DFT results

With PBE, we obtain for WMoP3As (Cm) a N(E) within ~0.4 eV of E_F of 0.361 states/eV per atom.
Calculations on a (1 1 0)-oriented surface of Rb₂ClBr (P4/mmm) (8.7 Å film) with PBE0@PBE yield a CBM depth below vacuum of 0.98 eV.
With LDA, we obtain for S-site Br (site 3 of 3) in ZrS₃ (P2₁/m) (under +2% of biaxial strain in the (001) plane, 1 in 24) (remark: doubtful) a total magnetization of the cell of 0.333 Bohr magnetons and a highest spin moment of any atom of 0.173 Bohr magnetons.
With r2SCAN, we obtain for a (1 0 0)-oriented surface of Ni₂YB₂C (I4/mmm) (5.3 Å film) (remark: doubtful: it includes the strain energy of another functional's geometry) a surface formation energy of 2.38 J m-2.
With revTPSS, we obtain for SnTiSe₄ (P3̄m1) a N(E) within ~0.4 eV of E_F of 0.248 states/eV per atom.
Calculations on a (1 1 0)-oriented surface of zinc-blende SiC (10.8 Å film, hydrogen-capped) with PBE yield a CBM depth below vacuum of 3.29 eV.
Calculations on a (101̄0)-oriented surface of NiAs-type BiNi (3.6 Å film) with PBEsol yield a N(E) within ~0.2 eV of E_F of 1.319 states/eV per atom.
Calculations on SnSSe (P2₁/m) with LDA yield a calculated minimum direct band gap of 0.723 eV.
With PBE, we obtain for a (101̄0)-oriented surface of MoWC₂ (P3̄m1) (10.1 Å film) a N(E) within ~0.2 eV of E_F of 0.390 states/eV per atom.
Calculations on a (1 1 0)-oriented surface of ZnMgO₂ (P4/mmm) (12.6 Å film) with PBE (remark: doubtful: it includes the strain energy of another functional's geometry) yield a surface formation energy of 0.55 J m-2.
With PET-OMat-S+D3(BJ) (machine-learned potential), we obtain for a neutral In-on-Ga antisite in InGaSe2 (P-6m2) (32-atom cell, from the pure elements) a formation energy E_f of 0.13 eV.
With r2SCAN, we obtain for the (11-20) surface of Ga2CO (P3m1) (6.7 Å film) an ionization energy of 5.32 eV.
Calculations on fcc Pd with EAM (force field) yield a mean atomic volume of 14.7 Å3/atom. Measurements on it find a volume of 14.71 Å³/atom (diffraction).
Calculations on an isolated sheet of VTa₃Se₈ (C2/m) (2 layers) with PBE+D3(BJ) yield a cleavage energy of 0.56 J m-2.
Calculations on the (010) surface of TiIrSi2 (Pmc21) (4.7 Å film) with r2SCAN yield a N(E) within ~0.2 eV of E_F of 0.621 states/eV per atom.
Calculations on a neutral N interstitial in AlGaTi₄C₂ (P6̄m2) (32-atom cell) with PBE yield a maximum host-atom displacement Δr_max of 0.167 Å.
Calculations on CuCr₃N (Pm3̄m) with PBEsol yield an a-axis length of 3.741 Å, a ρ_calc of 7.409 g/cc, a nearest-neighbor distance averaged over all atoms of 2.025 Å and an average distance from N to its 6 nearest neighbors of 1.870 Å.
Calculations on Sn₄In (Ccce) with LDA yield a mean atomic volume of 26.9 Å3/atom.
With PBEsol, we obtain for a neutral Te antisite on the Pb site in SnPbTe₂ (R3̄m) (28-atom cell, from the pure elements) (remark: doubtful) a formation energy E_f of 1.27 eV.
Calculations on Cd₄SeS₃ (P4̄3m) with PBEsol yield a polycrystalline shear wave velocity of 1.825 km s⁻¹ and a Debye temperature (elastic) of 207.7 K.
With r²SCAN+rVV10, we obtain for RuZrBa₂O₆ (P4/mmm) a N(E) within ~0.4 eV of E_F of 0.201 states/eV per atom, a spin polarization near E_F of -74.38 % and a highest spin moment of any atom of 1.175 Bohr magnetons.
Calculations on Mo₂Ta₂S₅Se₃ (Pm) with PBE+D3(BJ) yield a ΔH_f of -0.94 eV atom⁻¹.
With PBEsol, we obtain for a (1 0 0)-oriented surface of TiGeSi (Fdd2) (6.2 Å film) an electron work function of 4.08 eV.
With PBE+D3(BJ), we obtain for HfTaS2Te2 (P2/m) a N(E) within ~0.2 eV of E_F of 0.491 states/eV per atom.